hybrid DFT (HSE06) gives calcite-type CdCO3 a net magnetic moment μ of 0.00 μB/atom.
r2SCAN+rVV10 gives Hg5Cd12GeSe6S12 (#8) a net magnetic moment μ of 0.00 μB/atom.
DFT (r2SCAN) gives RuPtGa2 (#225) a net magnetic moment μ of 0.00 μB/atom.
r2SCAN+rVV10 predicts that In33Bi31O (#6) has a net magnetic moment μ of 0.00 μB/atom.
DFT (r2SCAN) predicts that Ta4WC4 (P4/nmm) has a net magnetic moment μ of 0.00 μB/atom.
DFT (r2SCAN) gives Ni26Rh2Pd6Pt43Zn (#143) (remark: the magnetic order is undecided) a net magnetic moment μ of 0.01 μB/atom.
r2SCAN+rVV10 predicts that CsLa7Al4Ge4As2Te2 (#166) has a net magnetic moment μ of 0.00 μB/atom.
DFT (r2SCAN) gives ZrNbSi2SbSe (#129) a net magnetic moment μ of 0.00 μB/atom.
r2SCAN0 gives MgO (#217) a net magnetic moment μ of 0.00 μB/atom.
DFT (PBEsol) gives Ba3Y2O6 (Cmce) a net magnetic moment μ of 0.00 μB/atom.
DFT (r2SCAN) predicts that Tl12Si5O16 (#217) has a net magnetic moment μ of 0.00 μB/atom.
hybrid DFT (HSE06) predicts that ZnBeO2 (#33) has a net magnetic moment μ of 0.00 μB/atom.
r2SCAN+rVV10 predicts that KSr3N8 (#123) has a net magnetic moment μ of 0.06 μB/atom.
r2SCAN+rVV10 gives Ca12Mg6Sb4As2S9 (#12) a net magnetic moment μ of 0.00 μB/atom.
DFT (r2SCAN) predicts that Mg4Ti15ReN20 (#10) (remark: the magnetic order is undecided) has a net magnetic moment μ of 0.00 μB/atom.
DFT (r2SCAN) predicts that HgB4O7 (#31) has a net magnetic moment μ of 0.00 μB/atom.
In the lab, GdTiO3 (Pnma) shows a saturation moment per atom of 1.216 μB (single crystal, 5 K, vibrating-sample magnetometry at 9 T). r2SCAN+U gives GdTiO3 (#62) a net magnetic moment μ of 1.20 μB/atom.
DFT (r2SCAN) gives Rb(As4O6)(BF4) (#216) a net magnetic moment μ of 0.00 μB/atom.
OFR2 predicts that Ni4Al3Si5 (#160) has a net magnetic moment μ of 0.00 μB/atom.
hybrid DFT (HSE06) gives Zn4GaAl5S12 (#1) a net magnetic moment μ of 0.00 μB/atom.
DFT (PBEsol) predicts that U3Hf5C8 (#12) has a net magnetic moment μ of 0.00 μB/atom.
revTPSS predicts that RuOs3 (#194) has a net magnetic moment μ of 0.00 μB/atom.
DFT (r2SCAN) predicts that Ag9Cu3V4O16 (#1) has a net magnetic moment μ of 0.00 μB/atom.
DFT (r2SCAN) gives NaLa10Ni2Ru8Si8O (Amm2) (remark: the magnetic order is undecided) a net magnetic moment μ of 0.04 μB/atom.